First-principles data

## C8H10 (P2_1/c)
rVV10 results
remark: doubtful
hole effective mass (harmonic mean over directions): 5.579 m0

## rock-salt CdS (Fm-3m)
GW (G0W0@PBE) results
theoretical minimum vertical band gap: 2.624 eV
measured: CdS (P63mc): band gap = 2.42 eV

## body-centered cubic silver(I) phosphate, +0.8% strain applied along the [001] axis
HSE06 results
volume: 13.9 Å^3/atom
measured: unstrained Ag3PO4 (P-43n): volume = 13.68 Å³/atom (diffraction)

## SrCu2Se4 (I41/a), +2.4% biaxial strain in the (001) plane
PBEsol results
E_strain: 2.557 meV atom⁻¹
avg. in-plane stress (+ = tension): 0.894 GPa

## AsAuSb (P2_13), P = 4 GPa
SCAN results
mean density of states in a window of roughly ±0.4 eV centred on EF: 0.371 states/eV per atom

## Ge8Si3Sn (P3m1)
GFN1-xTB (tight binding) results
arithmetic mean of the Voigt and Reuss shear moduli: 27.56 GPa
VRH Young's modulus: 72.96 GPa
elastic stiffness c11: 106.1 GPa
elastic stiffness c12: 54.20 GPa
elastic stiffness c13: 42.80 GPa
elastic stiffness c33: 129.8 GPa

## Mn2CoAl3 (P4/mmm), -1.5% biaxial strain in the (001) plane
PBEsol results
volume: 12.1 Å^3/atom

## Au4Pt3 (Imm2)
PET-OMat-S (machine-learned potential) results
remark: without LO-TO splitting
maximum zone-center phonon frequency (no LO-TO splitting): 154 cm^-1

## Li2HgSiSe4 (Aem2)
SCAN+rVV10 results
hole effective mass (harmonic mean over directions): 1.056 m0

## Mg2SnSiN4 (I-42m), at 4.5 GPa
optB88-vdW results
hole effective mass (harmonic mean over directions): 1.402 m0

## Hf4Ni4BiSb3 (hafnium nickel bismuth antimonide) (Fmm2)
r2SCAN+rVV10 results
mean density of states in a window of roughly ±0.4 eV centred on EF: 0.558 states/eV per atom

## FIrTe (P3m1)
SCAN+rVV10 results
hole effective mass (harmonic mean over directions): 0.394 m0

## Mg-La-Ni compound Mg2LaNi9 (R-3m)
LAK results
remark: doubtful
magnetization M: 0.32 μB/atom

## CO2 (Pnma), at 2 GPa
HSE06+D3 results
relative change in volume ΔV/V0: -15.45 %

## CFe3N5Ti3 (P3m1), lattice fixed to that of Ti3Al3CN5
r2SCAN results
theoretical VBM–CBM gap: 0.00 eV

## NbMnIrAl (F-43m)
PBEsol results
min. optical phonon freq. at Γ (imag. as negative): 198.1 cm^-1